Experimentally, bulk AgAlO2 (Pna21) has a band gap of 2.95 eV (powder). GGA-PBEsol gives the (101̄0) AgAlO₂ surface (P6₃/mmc, #194) (12.5 Å thick layer) a computed band gap of 1.16 eV.
HSE06 gives the (112̄0) LaNiSi₂ surface (R3̄m, #166) (3.9 Å thick layer) a work function of 3.66 eV.
PET-OMat-S (machine-learned potential) gives Al₃GaPAs₂Sb (P1, #1) a bulk modulus of 63 GPa.
HSE06 gives V2Ir3Zn (P4/mmm) (remark: doubtful: it includes the strain energy of another functional's geometry) an energy of formation of -0.53 eV per atom.
GGA-PBEsol gives Ta₅Nb₂C₇ (R3̄m, #166) an elastic constant C33 of 583.9 GPa, an elastic constant C44 of 273.1 GPa and a Poisson's ratio (Hill average) of 0.221.
HISS predicts that the (112̄0) HgAsP surface (R3m, #160) (10.2 Å thick layer) has a computed smallest direct gap of 0.561 eV.
GGA-PBEsol predicts that the (010) surface of Ru3CuAl8 (Immm) (12.5 Å film) has a density of states within about 0.2 eV of the Fermi level of 0.224 states/eV per atom.
GGA-PBEsol predicts that the (001) Ru₅Rh surface (C2/m, #12) (8.5 Å thick layer) has a work function of 5.18 eV.
rev-vdW-DF2 gives KLiCu₂Cl₄ (I222, #23) a hole mass (harmonic mean over directions) of 1.405 m_e.
GGA-PBEsol predicts that the Ge_Ga defect in Hf₂GaC (R3m, #160) (substituted fraction x = 1/7) has a density of states within about 0.4 eV of the Fermi level of 0.335 states/eV per atom.
r²SCAN gives the neutral Vac_O defect (next to 2 Ti) in Ba₃Ti₂MoO₉ (P3̄m1, #164) (30-site supercell) a mean outward shift of the defect site's first shell of neighbours of 0.203 Å and a largest shift of a host atom of 0.204 Å.
r2SCAN+SOC gives HfZrCS (P6̄m2, #187) a density of states within about 0.4 eV of the Fermi level of 0.210 states/eV per atom.
r²SCAN gives the (010) ZrTiTe₃ surface (P2₁/m, #11) (3.8 Å thick layer) a mean distance to the nearest neighbour of 2.699 Å, a distance between the film's outermost nuclei of 3.292 Å and a shortest distance between two atoms of 2.627 Å.
mBEEF gives the S_C defect (site 6 of 6) in Ge₃Si₅C₆ (P1, #1) (substituted fraction x = 1/12) (remark: doubtful: it includes the strain energy of another functional's geometry) a substitution energy of 2.46 eV.
HSE06 gives the neutral Vac_Ti defect in Zr₃Ti₃Ge₂Si (P31m, #157) (27-site supercell) a density of states within about 0.4 eV of the Fermi level of 0.567 states/eV per atom.
GGA-PBEsol predicts that monoclinic double perovskite Sr₂ScNbO₆ has a volume of 12.9 Å³ per atom.